Calculated properties

Crystal  Symmetry  Case  Theory  Remark  Result  measured
AgPt2S3  #186  -  r2SCAN+rVV10  -  calculated density 8.90 g/cm3; cohesion energy 4.50 eV atom⁻¹; electronic DOS g(EF) 0.024 per eV per atom  -
Rb2Ti2O5 (rubidium dititanate)  #12  -  HSE06  -  E_form -2.77 eV atom⁻¹  -
CdSiP2 (cadmium silicon phosphide)  #26  -  r2SCAN+rVV10  -  minimum optical phonon frequency at q = 0 39 cm^-1; highest Γ-point phonon frequency including LO–TO splitting 535 cm^-1  -
Ag2IrCl6  #148  -  r2SCAN  -  smallest eigenvalue of the plasma frequency tensor 1.09 eV; solar absorptivity of a planar surface 84 %; plasmonic quality factor −ε1/ε2 at 633 nm 0.00; reflectance (633 nm) 11 %; visible light transmittance of a film 10 nm thick 91 %  -
Li2MgGeO4 (lithium magnesium germanate)  #13  -  r2SCAN  -  electronic contribution to the dielectric constant 3.28; minimum optical phonon frequency at q = 0 149 cm^-1; highest Γ-point phonon frequency including LO–TO splitting 773 cm^-1; wavenumber of the lowest infrared-active vibration 149 cm^-1; static birefringence 1.49  -
Li4HgP2  #166  -  r2SCAN+rVV10  -  calculated density 3.67 g/cm3; E_hull (compound itself excluded from the hull) 22 meV atom⁻¹; cohesion energy 2.65 eV atom⁻¹  -
ScZnGa  P63mc  -  r2SCAN+rVV10  -  width of the photon-energy range with indefinite permittivity 0.02 eV; chroma √(a*² + b*²) 8; CIE L* 77; a* (redness/greenness) 3; yellowness (b*) 7; smallest eigenvalue of the plasma frequency tensor 1.67 eV  -
rock-salt ZrN  Fm-3m  -  r2SCAN+rVV10  -  mean atomic volume 12.0 A^3/atom  volume = 11.99 Å³/atom (diffraction)
NiPtZn2  #139  -  r2SCAN  -  electrical resistivity of a square nanowire 8 nm wide at 300 K (r2SCAN) 10.8 micro-ohm cm  -
BaAl2Ge2  #139  -  r2SCAN  -  solar absorptivity of a planar surface 58 %; plasmonic quality factor −ε1/ε2 at 532 nm 0.00; reflectance (532 nm) 48 %; visible light transmittance of a film 10 nm thick 26 %; polarization-dependent reflectance difference (532 nm) 4 points  -
Lu2ZrO5  I-4m2  -  r2SCAN  without LO-TO splitting  highest Γ-point phonon frequency 667 cm^-1  -
SbB5As4O20  #82  -  r2SCAN+rVV10  -  mean atomic volume 11.5 A^3/atom  -
K2Pd3S4  #70  temperature: 300  Boltzmann equation in PET-MAD, on a structure that the potential relaxed and DFT didn't  -  wave-like tunneling fraction of κL at 300 K from the Boltzmann transport equation with a machine learning potential 14 %; four-phonon scattering fraction for heat-carrying phonons at 300 K (BTE, MLIP) 17 %; phonon mean-free-path at a normalised accumulated thermal conductivity of 0.5 at 300 K (Peierls–Boltzmann equation, ML interatomic potential) 4.8 nm  -
Cs2PdTe2  Immm  -  PBEsol  -  mean atomic volume 37.0 A^3/atom  -
Sr8Bi4Ta3SbO24  #2  -  a calculation of effective masses (r2SCAN on HSE06's structure, without spin-orbit coupling)  -  magnitude of the exchange splitting of the valence band edge 0.00 eV  -
CaB2O4 (calcium metaborate)  #5  -  r2SCAN+rVV10  without LO-TO splitting  highest Γ-point phonon frequency 1499 cm^-1  -